First-principles data

ωB97M-V//ωB97X-D3(BJ) predicts that the gas-phase dissociative electron attachment e⁻ + Ir(allyl)(CO)3 → Ir(CO)3 + allyl⁻ (remark: not checked against measurements) has a thermodynamic threshold energy at 0 K of 2.42 eV.

harmonic transition-state theory on r2SCAN+rVV10//rev-vdW-DF2 predicts that the elementary step CH3CH(CH3)NCHCNC(CH3)CH3* + O* → CH3CH(CH3)NCHCNC(CH2)CH3* + OH* on Ni(111) (remark: the same calculation in rev-vdW-DF2 missed its lab check on barriers; its magnetic state may differ from rev-vdW-DF2's) has a 200 °C forward rate constant per site at unit coverages, log10(k/s⁻¹) of 5.5, a 300 °C forward rate constant per site at unit coverages, log10(k/s⁻¹) of 6.6, a 400 °C forward rate constant per site at unit coverages, log10(k/s⁻¹) of 7.5 and a log10 kb (s⁻¹ per site, unit coverages) at 300 °C of 7.2.

transition-state theory on RPBE//r2SCAN+rVV10 predicts that the reaction Be (adatom) + Al (top layer) → Be (top layer) + Al (adatom) (an adatom's exchange into the top layer) on clean AlN(11-20) surface (1.07 nm² cell) (remark: not checked against measurements) has a lg(k/s⁻¹) at 1100 °C of 9.3, a lg(k/s⁻¹) at 1350 °C of 9.9 and a lg(k/s⁻¹) at 1600 °C of 10.3.

LAK on r2SCAN geometries gives a Ga atom (bonded to 5 O; 3.72 Å from the defect) at interstitial H (charge -1; as H on metal; nearest metals Ga at 1.5 Å, Ga at 2.9 Å, Ga at 2.9 Å, Ga at 3.0 Å and Ga at 3.0 Å) in amorphous Ga2O3 (remark: such values missed their lab check; a learned potential made the glass; usually not the lowest form at this charge; includes a lasting rearrangement of the glass) a nuclear quadrupole coupling constant C_Q of ⁷¹Ga of 13.0 MHz.

GGA-PBEsol predicts that the Σ3 (110)/(114) asymmetric tilt grain boundary about [1-10] in IrAl (CsCl structure) (remark: not checked against measurements) has a grain-boundary energy, γGB of 1.276 J/m2.

scalar-relativistic LDA predicts that an isolated pair of neutral Zn and As atoms (lowest electronic state found, spin-unrestricted) (remark: unlike r2SCAN's) has an excess of α over β electrons at an interatomic distance of 2.2 Å of 1.

r2SCAN+rVV10 predicts that Sc-Nb co-doped m-ZrO2 (P21/c), 6.25 cat% Sc and 6.25 cat% Nb (stress-free, one quasi-random Zr28Sc2Nb2O64 cell) has an average Z*_Born(Sc) of 4.03 e, an average Z*_Born(Zr) of 5.32 e, an average Z*_Born(Nb) of 6.30 e and an average Z*_Born(O) of -2.65 e.

r2SCAN+rVV10 on rescaled rev-vdW-DF2 geometries predicts that the B_Al defect 4.3 Å beneath the Al/Rh-terminated (110) surface of RhAl (remark: the same calculation in rev-vdW-DF2 missed its lab check on pure metals) has a B-on-Al defect formation energy E_f (chemical potentials: gas-phase BH3 − 3/2 H2 for B, elemental solid for Al) of 2.03 eV.

dielectric-dependent range-separated hybrid r2SCAN predicts that an adatom of Ti on free-standing monolayer SnS (puckered) (remark: the same atoms are lower as another defect; such values missed their lab check) has a (1+/1-) transition level above the valence band of 1.61 eV, a (1+/1-) transition level below the conduction band of 1.47 eV and a (+1/-1) charge transition level relative to the vacuum level of -4.06 eV.

rev-vdW-DF2 gives the reaction CH3CNCH3* → CH3NCCH2* + H* on Ru/Si-terminated CsCl-type RuSi(110) (remark: this method missed its lab check) an activation energy (Ea) relative to the adsorbed reactant state of 0.92 eV.

r²SCAN predicts that N on O's site in amorphous In-Ga-Zn oxide (In:Ga:Zn = 3:1:2) (charge 0, with N bonded to In at 2.11 Å, In at 2.13 Å, In at 2.15 Å) (remark: a learned potential made the glass) has a QTAIM charge of that N atom of -1.08 e.

RPBE//rev-vdW-DF2 gives CHOH(ads) on Mo(111) (remark: the same calculation in rev-vdW-DF2 missed its lab check) a formation energy taking CH4(g), H2O(g) and H2(g) as reference states of 1.76 eV.

r2SCAN+rVV10 predicts that the reaction Si-N + HCl → Si-Cl + H-N of one molecule with one Si-N bond in a-Si3N4 (at one 1.65 Å bond picked for a low transition state, with the attacked Si bonded to 4 N, and the leaving N to 3 Si at angles of 118° and 132° to the bond, in the product) (remark: a learned potential made the glass; the molecule falls apart with no barrier; the attacked bond doesn't fully break) has a q_Bader(attacked Si) of 3.07 e, a Bader charge q(N) of the leaving atom of -2.03 e, an AIM charge on the chlorine atom from the reactant molecule of -0.76 e and a net Bader charge on the transferring H of 0.42 e.

HSE06-D3(BJ)//r2SCAN+rVV10 with a CCSD(T) cluster correction predicts that the etch step (*Si)SiCl3 + H2O(g) → *SiH + SiCl3(OH)(g) (H2O breaking the last Si-Si back bond) on H-covered Si(111) with one adatom bound to each topmost Si (1.15 nm² cell) (remark: r2SCAN+rVV10 missed its lab check on barriers) has an energy barrier from the adsorbed reactants to the transition state of 2.03 eV, a TS energy relative to isolated reactants of 1.87 eV, an energy barrier for the back reaction from the adsorbed product complex of 2.74 eV and an overall energy barrier (largest increase from any state to a subsequent one, including desorption) of 2.03 eV.

transition-state theory on rev-vdW-DF2//r2SCAN+rVV10 (no better than guessing on published processes) predicts that the initial uptake of (ethylcyclopentadienyl)(pyrrolyl)ruthenium after the inhibitor acetic acid (100 Pa; a full layer wherever it stays) on clean Ru(0001) compared with amorphous SiO2 with an OH density of 4.1 nm⁻² (precursor at 10 Pa) (remark: this method missed its lab check on sticking probabilities; first steps on ideal surfaces, not a film's selectivity; one patch of a glass that a learned potential made; the slab has a lower form; this approach missed its lab check on selectivity; uptake on Ru(0001) is rough; uptake on SiO2 is rough) has a log10 of the ratio of the uptake rate on Ru(0001) to that on SiO2 at 150 °C of -45.6.

HSE06 on r2SCAN geometries gives an O atom (neighbours Zn at 1.95 Å (which has 4 O), Zn at 1.99 Å (4 O), Zn at 2.06 Å (4 O), In at 2.22 Å (4 O); 2.88 Å from the defect) at an O vacancy holding one H (charge 0; as H on metal; the missing O was bonded to 1 In and 3 Zn; nearest metals In at 1.9 Å, Zn at 1.9 Å, In at 2.4 Å, In at 2.6 Å and Zn at 3.2 Å) in amorphous In-Zn oxide (In:Zn = 1:2) (remark: not checked against measurements; a learned potential made the glass; it may ionize in a larger cell; this form is never the stable one in HSE06) an A_iso(¹⁷O) of -50.8 MHz, a smallest-magnitude principal value of the ¹⁷O hyperfine tensor of -41.3 MHz, a principal ¹⁷O hyperfine coupling constant of intermediate magnitude of -41.3 MHz and a ¹⁷O hyperfine tensor eigenvalue of greatest magnitude of -69.8 MHz.

r²SCAN predicts that a Ga atom (bonded to 4 O; 3.81 Å from the defect) at an O vacancy holding one H (charge +1; as H on metal; the missing O was bonded to 1 Ga and 2 Zn; nearest metals Ga at 1.8 Å, Zn at 1.9 Å, Zn at 2.3 Å, Zn at 2.6 Å and Ga at 3.3 Å) in amorphous multicomponent oxide with In, Ga and Zn cations in a mole ratio of 1:3:6 (remark: such values missed their lab check; a learned potential made the glass) has a nuclear quadrupole coupling constant C_Q of ⁷¹Ga of -22.2 MHz and a quadrupolar asymmetry parameter ηQ of 0.87.

r2SCAN+rVV10 predicts that the S monovacancy in 4% biaxially tensile-strained freestanding single-layer 2H-MoS2 (remark: the carrier is lower when delocalised; such values missed their lab check) has a (1+/0) donor level above the valence band of -0.57 eV, a (1+/0) donor level below the conduction band of 1.45 eV and a (+1/0) charge transition level relative to the vacuum level of -6.47 eV.

scalar-relativistic CCSD(T) predicts that the isolated neutral In–Os diatomic system (lowest electronic state found, relative to the separate atoms) (remark: not checked against measurements; lacks spin-orbit coupling, which matters here) has an interaction potential at an internuclear distance of 1.1 Å of 184.8 eV, an interaction potential at an internuclear distance of 1.2 Å of 120.3 eV, an interaction potential at an internuclear distance of 1.3 Å of 78.63 eV, an interaction potential at an internuclear distance of 1.4 Å of 51.49 eV, an interaction potential at an internuclear distance of 1.6 Å of 21.91 eV and an interaction potential at an internuclear distance of 1.8 Å of 8.307 eV.

r2SCAN+rVV10 gives W on S's site in free-standing monolayer WS2 (2H) under 2% biaxial compression (remark: the same atoms are lower as another defect; such values missed their lab check) a (1+/0) donor level above the valence band of 0.76 eV, a (1+/0) donor level below the conduction band of 1.35 eV, a (+1/0) charge transition level relative to the vacuum level of -5.11 eV, a (0/1-) acceptor level above the valence band of 1.81 eV, a (0/1-) acceptor level below the conduction band of 0.30 eV and a (0/-1) charge transition level relative to the vacuum level of -4.06 eV.

RPBE gives kotulskite (palladium monotelluride) (space group P6_3/mmc) a length of lattice vector a of 4.246 angstrom and a c of 5.804 angstrom. As measured, it has a = 4.153, c = 5.673 Å (hexagonal NiAs-type, 300 K, powder XRD).

rev-vdW-DF2//r2SCAN+rVV10 predicts that the reaction N2H4(g) + H* → N2H3* + H2(g) (exchange with a surface group; the molecule's H atom bonds to the surface group's H atom, and the rest of the molecule stays on the surface) at a surface Ga atom on otherwise bare GaN(10-10) (1.32 nm² cell) (remark: not checked against measurements; the barrier may be largely the molecule's release from another site) has an activation barrier from the adsorbed state of 2.05 eV, an ETS relative to separated reactants of 0.04 eV and a reverse barrier height with respect to the products in their adsorbed state of 1.27 eV.

transition-state theory on HSE06-D3(BJ)//r2SCAN+rVV10 gives the reaction Si3H8(g) + H* → SiH3* + Si2H6(g) (exchange with a surface group; the molecule's Si atom gives one of its own H atoms to the leaving group, and takes the surface's) at a surface Ge atom next to Si on H-terminated Si(001)-(2×1) (2.36 nm² cell) (remark: not checked against measurements) a lg(r/s⁻¹) per free surface site, gas → TS, 1 Torr, 400 °C of -7.6, a lg(r/s⁻¹) per free surface site, gas → TS, 1 Torr, 600 °C of -5.6, a lg(r/s⁻¹) per free surface site, gas → TS, 1 Torr, 800 °C of -4.3, a lg(r/s⁻¹) per free surface site, gas → TS, 1 Torr, 1000 °C of -3.3, a log₁₀ of the first-order rate constant for reaction from the adsorbed state, in s⁻¹, at 400 °C of -0.1 and a log₁₀ of the first-order rate constant for reaction from the adsorbed state, in s⁻¹, at 600 °C of 2.8.

HISS predicts that O vacancy in the vicinity of the a-InGaZn4O7/a-HfO2 interface (4.0 Å into the amorphous InGaZn4O7 from interface 2, at a site bonded to 1 Ga + 2 Zn, Fermi level at the VBM of amorphous InGaZn4O7, against O2 molecules) (remark: one site in one model; includes a wider rearrangement of the stack; not converged with the cell's size; a lower structure may be missing; not checked against measurements) has a formation energy for a defect charge of +2 of -2.86 eV.

GGA-PBEsol predicts that the solute Ru on the (111) surface of copper (space group Fm-3m) (unreconstructed, with the A step (close-packed, with a square microfacet), on the vicinal (557) surface with terraces 12.4 Å wide, one Ru per 7.6 Å of step, with Ru in place of a top-layer Cu atom in the terrace's middle) has a height relative to the unrelaxed terrace of -0.04 angstrom and a minimum Ru-Cu distance of 2.51 angstrom.

r2SCAN+rVV10 gives a Zr atom (in a molecule with no bond to the surface; bonded to 4 N) of intact adsorbed Zr(NEtMe)4 on amorphous SiO2 with 4.1 Si-CH3 groups/nm² (coverage 0.69 per nm²) (remark: one small patch, and a learned potential made the glass) a distance from Zr to its nearest bonded N neighbour of 2.05 angstrom, a maximum bond distance r_max(Zr–N) of 2.08 angstrom and a height relative to the topmost heavy atom of the surface before adsorption of 2.1 angstrom.

ωB97M-V with measured sublimation enthalpies and rev-vdW-DF2's formation energy of the solid predicts that the reaction RhH(PF3)4(g) + 2 SiH3Cl(g) → RhSi(s) + 4 PF3(g) + SiCl2(g) + 7/2 H2(g) (remark: this method missed its lab check) has an enthalpy of reaction at 298 K of 1.11 eV.

r2SCAN-D4/SMD//B3LYP-D4 with 12 explicit outer waters gives the reaction [WO(O2)(OH)2(H2O)2] ⇌ [WO2(O2)(OH)]⁻ + 2 H2O + H⁺ in aqueous solution (ligand, in any protonation state: peroxide) (remark: the same calculation in ωB97M-V/SMD missed its lab check; the method's mean absolute error on like measurements is 2.6 log units) a −log₁₀ Ka (T = 25 °C) of 3.4.

ωB97X-D3(BJ) gives gaseous SO2Br2 (name: dibromodioxosulfur) a distance from central S to ligand O of 1.419 angstrom, a distance from central S to ligand Br of 2.180 angstrom, an angle between two S–Br bonds of 101 deg, an angle between the S–Br and S–O bonds of 108 deg and an angle between two S–O bonds of 123 deg.

RPBE//rev-vdW-DF2 predicts that CN* → C* + N* on Co/Si-terminated CoSi(100) has an activation energy (Ea) relative to the adsorbed reactant state of 2.55 eV.

B2GP-PLYP-D3(BJ)//ωB97X-D3(BJ) gives the gas-phase dissociative electron attachment e⁻ + MoCl3(OtBu) → MoCl3⁻ + OtBu (remark: not checked against measurements) a thermodynamic threshold energy at 0 K of 1.33 eV.

scalar-relativistic PBE0 gives an isolated pair of neutral O and La atoms (lowest electronic state found, head-on collision, by centre-of-mass energy) (remark: not checked against measurements) an internuclear separation at closest approach for E = 1 eV of 1.338 angstrom, an internuclear separation at closest approach for E = 3 eV of 1.307 angstrom, an internuclear separation at closest approach for E = 10 eV of 1.228 angstrom, an internuclear separation at closest approach for E = 30 eV of 1.099 angstrom, an internuclear separation at closest approach for E = 100 eV of 0.909 angstrom and an internuclear separation at closest approach for E = 300 eV of 0.699 angstrom.